When In₂NP (P3m1) is calculated with PW91, the volume is 21.4 A^3/atom.
When MgZnF₄ (Cmmm) (-0.75% biaxial strain in the (001) plane) is calculated with PET-OMAD-S (machine-learned potential), the volume is 11.2 A^3/atom.
When thiospinel Co₃S₄ (-1.5% biaxial strain in the (110) plane) is calculated with DFT-PBE, the volume is 14.1 A^3/atom. When unstrained Co3S4 (Fd-3m) is measured, the volume is 14.84 Å³/atom (diffraction).
We ran rev-vdW-DF2 on Pt₂Si₃C₃Sn₂ (R3m) and found that its volume is 15.0 A^3/atom.
When CoAu₂Cu₃ (P2/m) (-0.5% biaxial strain in the (001) plane) is calculated with DFT-PBE, the volume is 13.8 A^3/atom.
When BaCoF4 (Cmc21) (+1% biaxial strain in the (001) plane) is calculated with MACE-MPA-0 (machine-learned potential), the volume is 16.4 A^3/atom. In experiments on unstrained BaCoF4 (Cmc21), the volume is 15.02 Å³/atom (diffraction).
When rock-salt HfN (Fm-3m) is calculated with DFT (LDA), the volume is 11.0 A^3/atom. As measured, it has a volume of 11.53 Å³/atom (diffraction).
When InAl₃P₄ (Pm) (at 0.5 GPa) is calculated with DFT-PBEsol, the volume is 21.4 A^3/atom.
We ran SevenNet-l3i5+D3(BJ) (machine-learned potential) on W₃MoS₄Se₄ (Cm) (-0.8% biaxial strain in the (100) plane) and found that its volume is 18.3 A^3/atom.
When TiGaAl₂Sb₄ (P4̄m2) is calculated with DFT-PBE, the volume is 30.6 A^3/atom.
We ran DFT-PBEsol on PtPdNi2Si4 (Pm) and found that its volume is 13.3 A^3/atom.
We ran DFT-PBEsol on HfTlAlBi₂ (P4̄m2) (-0.8% biaxial strain in the (100) plane) and found that its volume is 30.6 A^3/atom.
We ran EAM (force field) on L11 NiCu (-2% biaxial strain in the (0001) plane) and found that its volume is 11.1 A^3/atom.
When SiSn (Fm-3m) is calculated with revPBE, the volume is 23.3 A^3/atom.
When HgZnTe₂ (P6₃mc) is calculated with DFT-PBEsol, the volume is 31.2 A^3/atom.
When Co₄Pt₃Pd (Pmmm) (at 16 GPa) is calculated with PET-OMat-S (machine-learned potential), the volume is 12.3 A^3/atom.
We ran DFT-PBEsol on Ga4Al3NAs6 (R3m) (at 1.5 GPa) and found that its volume is 20.7 A^3/atom.
We ran MACE-MPA-0+D3(BJ) (machine-learned potential) on Cs₂RbI₃ (I4/mmm) and found that its volume is 53.3 A^3/atom.
When CuIn₄ (I4/mmm) is calculated with PET-MAD-S 1.6 (machine-learned potential) (remark: doubtful: it relaxed to a cell whose proportions differ from the given one's by over 8%), the volume is 22.3 A^3/atom.
When Ga2AlAs3 (P3m1) (-1.5% biaxial strain in the (0001) plane) is calculated with GFN1-xTB (tight binding), the volume is 22.7 A^3/atom.
When Pd₆Ge₂Si (P6̄2m) (+3.6% biaxial strain in the (0001) plane) is calculated with DFT-PBE, the volume is 15.2 A^3/atom.
We ran AM05 on MgY₂O₄ (I4/mmm) and found that its volume is 11.9 A^3/atom.
We ran CHGNet 0.3.0 (machine-learned potential) on stishovite (SiO₂) (P4₂/mnm) and found that its volume is 8.0 A^3/atom. As measured, SiO2 (P42/mnm) has a volume of 7.76 Å³/atom (diffraction).
We ran DFT-PBEsol on In (R3̄m) and found that its volume is 25.6 A^3/atom. In the lab, In (I4/mmm) shows a volume of 25.49 Å³/atom (diffraction).
When orthorhombic CrVO₄ (Cmcm) (-1.5% uniaxial strain along [001]) is calculated with PET-OMat-S (machine-learned potential), the volume is 12.1 A^3/atom. When unstrained CrVO4 (Cmcm) is measured, the volume is 11.38 Å³/atom (diffraction).
When AlB2-type VB₂ is calculated with DFT (LDA), the volume is 7.5 A^3/atom. Experimentally, VB2 (P6/mmm) has a volume of 7.82 Å³/atom (diffraction).
We ran DFT-PBEsol on HfTaTi₂Si₄ (Pmmm) and found that its volume is 15.3 A^3/atom.
When Pt₂CoNi₂Al₅ (C2/m) is calculated with DFT-PBEsol, the volume is 12.7 A^3/atom.
We ran PET-OMat-S (machine-learned potential) on CdZn₅S₆ (P3m1) and found that its volume is 21.1 A^3/atom.
When HfTiNbN3 (P-3m1) (+3% uniaxial strain along [0001]) is calculated with DFT-r2SCAN, the volume is 10.7 A^3/atom.
We ran DFT-PBEsol on YF₃ (Pm3̄m) and found that its volume is 20.1 A^3/atom. Measurements on YF3 (Pnma) find a volume of 11.96 Å³/atom (diffraction).
When C14 YOs2 (P63/mmc) (-1.5% biaxial strain in the (0001) plane) is calculated with DFT-PBEsol, the volume is 17.2 A^3/atom.